Calculated properties

Li2ZnGeTe4 (I-42m) / SevenNet-l3i5 (machine-learned potential) / second-order elastic constant C$_{44}$ 12.21 GPa / ν (Hill average) 0.324 / v$_L$ (polycrystal) 3.018 km s⁻¹ / shear sound speed (polycrystalline) 1.540 km s⁻¹ / Debye temperature (elastic) 165.3 K
trigonal F6 Rb2 Re1 (#164), fixed K$_2$ReF$_6$ cell / DFT (PBEsol) / second-order elastic constant C$_{44}$ 24.92 GPa / highest spin magnetic moment among all atomic sites 2.315 μB / ν (Hill average) 0.310 / v$_L$ (polycrystal) 3.632 km s⁻¹ / shear sound speed (polycrystalline) 1.905 km s⁻¹ / Debye temperature (elastic) 257.6 K
tetragonal Al1 Nd2 Ni4 Si3 (#115) / PET-OMat-S (machine-learned potential) / second-order elastic constant C$_{44}$ 75.40 GPa / ν (Hill average) 0.310 / v$_L$ (polycrystal) 5.441 km s⁻¹ / shear sound speed (polycrystalline) 2.854 km s⁻¹ / Debye temperature (elastic) 377.7 K
Heusler NbNi$_2$Sn / DFT (PBEsol) / second-order elastic constant C$_{44}$ 82.33 GPa / ν (Hill average) 0.397 / v$_L$ (polycrystal) 5.108 km s⁻¹ / shear sound speed (polycrystalline) 2.113 km s⁻¹ / Debye temperature (elastic) 293.2 K [observed: Debye temperature = 206 K (calorimetric, low-temperature specific heat)]